Simulation summary

PdFeCo in I4mm by DFT-PBE => N(E) within ~0.2 eV of E_F 0.895 states/eV per atom, average electron speed at the Fermi level 2.571 10⁵ m/s, spin polarization P close to the Fermi level -71.66 %, max. atomic spin moment m_s 2.877 μ_B, direction-averaged Drude plasma frequency 5.261 eV, Drude plasma frequency for light polarized in the basal plane 5.234 eV
B2 FeCo by DFT-PBEsol => N(E) within ~0.2 eV of E_F 0.760 states/eV per atom, average electron speed at the Fermi level 3.703 10⁵ m/s, spin polarization P close to the Fermi level -59.31 %, Voigt–Reuss–Hill shear modulus 98.72 GPa, E_VRH 256.9 GPa, elastic modulus C11 290.5 GPa
SbTaO4 in Cmmm by DFT-PBE (remark: doubtful: it includes the strain energy of another functional's geometry) => heat of formation -2.00 eV per atom
TaMnNiAl in F-43m, on the lattice of TaMnIrAl by WC => computed E_g 0.00 eV
In2Ag3Sn2 in C2/m by PW91 => atomic volume 22.9 A^3/atom
AlCu in Pm-3m, at 4 GPa by DFT-PBE => N(E) within ~0.2 eV of E_F 0.325 states/eV per atom
Heusler Ni2VSn by DFT-PBEsol => heat of formation -0.14 eV per atom
HfSiO4 in P-4m2 by DFT-PBE => atomic volume 10.5 A^3/atom [experimental value: HfSiO4 (I41/amd): volume = 10.73 Å³/atom (diffraction)]
NiPt in P2, -1.6% uniaxial strain along [001] by DFT-PBE => d_max from Ni to its first coordination shell 2.791 Å, mean transverse strain ε_trans 0.509 %
Al3SbAs2O12 in C2 by SevenNet-l3i5 (machine-learned potential) => atomic volume 15.0 A^3/atom
lithium bismuthide (Li3Bi) in P63/mmc by PBE+D3(BJ) => computed smallest direct gap 0.955 eV
β-cobalt aluminide by SevenNet-0 (machine-learned potential) => atomic volume 11.6 A^3/atom
Ca6V3FeO12 in R32 by DFT (r2SCAN) => total magnetic moment per atom 0.41 Bohr magnetons per atom
Sr2HfSnO6 in P4/mbm by MS2 => electron band mass 0.36 m0
NbSbBr in P3m1, -0.5% biaxial strain in the (0001) plane by PBE+D3(BJ) => atomic volume 22.9 A^3/atom
diamond cubic tin by rev-vdW-DF2 => atomic volume 37.4 A^3/atom [experimental value: volume = 34.19 Å³/atom (diffraction)]
1T-platinum diselenide by rev-vdW-DF2 => N(E) within ~0.2 eV of E_F 0.225 states/eV per atom
GaAlPAs in Pmm2 by PBE0@PBE => computed smallest direct gap 2.804 eV
bismuth trifluoride (BiF3) in Pm-3m by PBE0 => computed E_g 4.87 eV
CaCd2ZnO4 in Amm2 by r²SCAN+D4 => computed smallest direct gap 0.951 eV
ordered W0.6Mo0.4 in Fmmm by PET-OMat-S (machine-learned potential) => atomic volume 16.0 A^3/atom
niobium phosphide (NbP) in I41md, -1% uniaxial strain along [110] by PET-OMAD-S (machine-learned potential) => atomic volume 15.5 A^3/atom
Pb3SnSe4 in P4/mmm by DFT-PBEsol => atomic volume 27.9 A^3/atom
CaZrMn2Co2 in Imm2, -1% biaxial strain in the (001) plane by DFT-PBEsol => atomic volume 14.2 A^3/atom
Nb3Ta3PtAl in R3 by DFT (r2SCAN) => density ρ 12.52 g/cm^3, average distance from each atom to its closest neighbor 2.651 Å, lattice parameter along the a axis 7.317 Å, lattice parameter c 8.958 Å, avg. NN distance at the Ta site (14 neighbors) 3.005 Å
titanium nitride (TiN) in Fm-3m, on the lattice of HfN by DFT-PBE (remark: without LO-TO splitting) => ω_max(Γ) 293 cm⁻¹
TiSiC2 in P3m1, -1% biaxial strain in the (0001) plane by PET-OMat-S (machine-learned potential) => strain energy E_s 2.670 meV/atom, average in-plane normal stress (+ tensile, − compressive) -3.589 GPa
AlGa3B4N4P4 in P-6m2 by PBE+D3(BJ) (remark: doubtful: the gap is so narrow that the bands may be inverted) => electron band mass 0.11 m0
Pb2HfZrO6 in P4/mmm, at 8 GPa by DFT (LDA) (remark: without LO-TO splitting) => ω_max(Γ) 843 cm⁻¹
Hf2ZrTiSe8 in P-42m by DFT (LDA) => density ρ 7.091 g/cm^3, average distance from each atom to its closest neighbor 2.566 Å, lattice parameter along the a axis 6.389 Å, lattice parameter c 6.470 Å, Se-site bond distance averaged over the first neighbor shell 2.609 Å
Nb2VN3 in P-6m2, at 4 GPa by DFT-PBE => N(E) within ~0.2 eV of E_F 0.144 states/eV per atom
NiCd4 in I4/mmm by DFT (r2SCAN) => N(E) within ~0.2 eV of E_F 0.454 states/eV per atom